Computed values

* Co2NiPt2 (R3m): HSE12 volume 13.7 Å³/atom
* ordered Zr0.5Ti0.5S2 (P2/m), biaxially strained by +3% in the (100) plane: MACE-MPA-0+D3(BJ) (machine-learned potential) volume 21.5 Å³/atom
* TaIr (Pmma): SevenNet-l3i5 (machine-learned potential) volume 16.2 Å³/atom; vs measured: volume = 15.47 Å³/atom (diffraction)
* C18H24N2O4 (P-1): PET-MAD-S 1.6+D3(BJ) (machine-learned potential) volume 8.6 Å³/atom; vs measured: volume = 9.02 Å³/atom (93 K, diffraction)
* ordered SnSe0.8Te0.2 (Immm): PET-OMat-S (machine-learned potential) volume 28.8 Å³/atom
* Mn3Si (Pm-3n), 2 GPa: HSE06 (remark: doubtful) volume 15.1 Å³/atom; vs measured: Mn3Si (Fm-3m) at ambient pressure: volume = 11.67 Å³/atom (diffraction)
* MgPd3 (Pmmn), 6 GPa: EAM (force field) volume 15.5 Å³/atom
* ordered Mg0.25Zn0.75Po (P-43m): r2SCAN volume 33.0 Å³/atom
* beta-HgS (F-43m), -1.2% uniaxial strain along [111]: WC volume 25.6 Å³/atom; vs measured: unstrained HgS (F-43m): volume = 25.05 Å³/atom (diffraction)
* GaN (P42/mnm): r2SCAN volume 12.0 Å³/atom; vs measured: GaN (P63mc): volume = 11.52 Å³/atom (diffraction)
* PbHgZn2Te4 (P3m1): HSE06 volume 34.6 Å³/atom
* ScLaRu2O6 (C2/m): r2SCAN volume 11.9 Å³/atom